Simulation summary

tetragonal yttrium orthoniobate [No. 88], at the lattice parameters of YVO$_4$ by r2SCAN+rVV10 => theoretical bandgap 4.33 eV; vs measured: unstrained YNbO4 (monoclinic fergusonite, C2/c): band gap = 4.56 eV (powder, 300 K, diffuse reflectance)
Pb2SnTiO6 [Fm-3m], at 3 GPa by MACE-MPA-0 (machine-learned potential) => bulk modulus 176 GPa